DFT results

Task: estimate the r2SCAN result for bcc Ta (at p = 2 GPa).
Answer: computed energy gap 0.00 eV
Experiment gives Ta (Im-3m) at ambient pressure a band gap of 0 eV (a metal, no gap).

Q: What does PBE+U give for orthorhombic Ca4FeVO8 (Cmmm, No. 65)?
A: The average volume per atom is 12.4 A^3/atom.

Task: estimate the PBEsol result for tetragonal Sr2TiTaO6 (P4/mmm, No. 123) (+1.5% (001) biaxial strain).
Answer: out-of-plane strain ε⊥ for the (001) orientation -0.750 %

Q: What does PBEsol give for tetragonal In3N2Sb (I-4m2, No. 119)?
A: The average volume per atom is 20.7 A^3/atom.

Q: What does r2SCAN give for tetragonal CdCuF4 (P4/mmm, No. 123) (remark: not the ground state; doubtful: it includes the strain energy of another functional's geometry)?
A: The ΔEf is -1.93 eV/atom.

Q: What does rSCAN give for cubic PbHfO3 (remark: doubtful)?
A: The harmonic mean of the directional hole effective masses is 1.614 m₀.

Task: estimate the PET-MAD-S 1.6 (machine-learned potential) result for Cs2AgYCl6 (Fm-3m) (+1.5% uniaxial strain along [001]).
Answer: strain-induced change in total energy 0.771 meV atom⁻¹ and uniaxial stress σ (positive in tension) 0.496 GPa

Task: estimate the PBE result for monoclinic PtNi3GeSi3 (Pm, No. 6).
Answer: density of states within about 0.2 eV of the Fermi energy 0.312 states/eV per atom

Q: What does PBEsol give for tetragonal ordered PbHf0.5Ti0.5O3 (I4mm, No. 107) (+2% biaxial strain parallel to (100), zero out-of-plane strain) (remark: doubtful)?
A: The conduction-band effective mass is 0.55 m₀.

Q: What does PW91 give for cubic BaF2 (-1% (110) biaxial strain)?
A: The softest optical mode frequency at q = 0 (negative if unstable) is 171.2 cm⁻¹.

Task: estimate the HSE06@PBE result for trigonal HfSSe (P3m1, No. 156).
Answer: computed energy gap 1.13 eV

Task: estimate the PBEsol result for tetragonal SrRu2As2 (I4/mmm, No. 139) (uniaxially strained by -2% along [100]).
Answer: average volume per atom 19.0 A^3/atom

Task: estimate the r²SCAN+rVV10 result for monoclinic SnMoS4 (P2/m, No. 10).
Answer: average volume per atom 20.9 A^3/atom

Q: What does PBEsol give for VAsBr (Cmmm) (at 2 GPa)?
A: The density of states within about 0.4 eV of the Fermi energy is 0.606 states/eV per atom and the highest spin magnetic moment among all atomic sites is 1.465 Bohr magnetons.

Q: What does PBEsol give for monoclinic Ti3GeO8 (C2, No. 5) (remark: doubtful)?
A: The conduction-band effective mass is 1.33 m₀.

Q: What does BLYP+D3(BJ) give for trigonal Mg3As2?
A: The ΔEf is -0.77 eV/atom.
Experiment gives Mg3As2 (phase not stated) a formation enthalpy of -88.8 kcal/mol, or -0.77 eV/atom (298 K).

Task: estimate the PBE result for zincblende CdS (F-43m, No. 216).
Answer: average volume per atom 26.1 A^3/atom
Experiment gives CdS (F-43m) a volume of 24.81 Å³/atom (diffraction).

Task: estimate the r2SCAN result for cubic Ta2C (Fd-3m, No. 227) (remark: doubtful: the cell is unstable against strain in DFT).
Answer: elastic modulus C11 149.8 GPa, elastic modulus C12 309.1 GPa and elastic modulus C44 22.15 GPa

Task: estimate the LDA result for a sheet of TiBr3 (strained -1.5% along both in-plane axes).
Answer: net spin moment 0.25 μB per atom

Task: estimate the LDA result for hexagonal Sn3As4 (P6_3/m, No. 176).
Answer: density of states within about 0.4 eV of the Fermi energy 0.295 states/eV per atom

Q: What does LDA give for cubic Sc3LaB (Pm-3m, No. 221)?
A: The lattice parameter a is 4.743 Å, the ρ is 4.428 g/cm³ and the mean nearest-neighbor separation is 2.568 Å.

Task: estimate the rev-vdW-DF2 result for h-BN (P63/mmc) (+2% biaxial strain in the (0001) plane) (remark: doubtful).
Answer: harmonic mean of the directional hole effective masses 1.188 m₀

Task: estimate the MEAM (force field) result for trigonal Fe2Ni (P-3m1, No. 164).
Answer: average volume per atom 11.6 A^3/atom

Q: What does MACE-MPA-0 (machine-learned potential) give for tetragonal CaPbHfTiO6 (P-42_1m, No. 113)?
A: The ΔEf is -2.98 eV/atom.

Task: estimate the GFN1-xTB (tight binding) result for rhombohedral In4Al3P3As4 (R3m, No. 160) (-0.5% (0001) biaxial strain).
Answer: average volume per atom 24.3 A^3/atom

Task: estimate the PBEsol result for orthorhombic SnSi2 (Imma, No. 74) (at p = 3 GPa).
Answer: lattice parameter a 3.959 Å, lattice parameter b 12.18 Å, lattice parameter c 5.757 Å, ρ 4.184 g/cm³, mean nearest-neighbor separation 2.400 Å and min. NN distance for Sn 2.556 Å

Q: What does PET-OMAD-S (machine-learned potential) give for monoclinic InGa5N6 (Cm, No. 8) (+4.5% (001) biaxial strain)?
A: The average volume per atom is 12.7 A^3/atom.

Q: What does PET-OMAD-S (machine-learned potential) give for monoclinic Ta5TiN3 (Cm, No. 8)?
A: The average volume per atom is 12.9 A^3/atom.

Q: What does PBE give for Y3SiN4Br (P-43m) (+1.5% shear strain between [110] and [001])?
A: The computed minimum vertical band gap is 2.090 eV.

Q: What does vdW-DF-cx give for trigonal Sc2Ge2Te5 (P-3m1, No. 164)?
A: The harmonic mean of the directional hole effective masses is 0.709 m₀.

Task: estimate the LAK result for zircon-type GdVO4 (+2% biaxial strain parallel to (110), zero out-of-plane strain).
Answer: computed energy gap 3.22 eV

Q: What does PBE+U give for tetragonal MgFeCo4O8 (I-4m2, No. 119)?
A: The ΔEf is -1.65 eV/atom.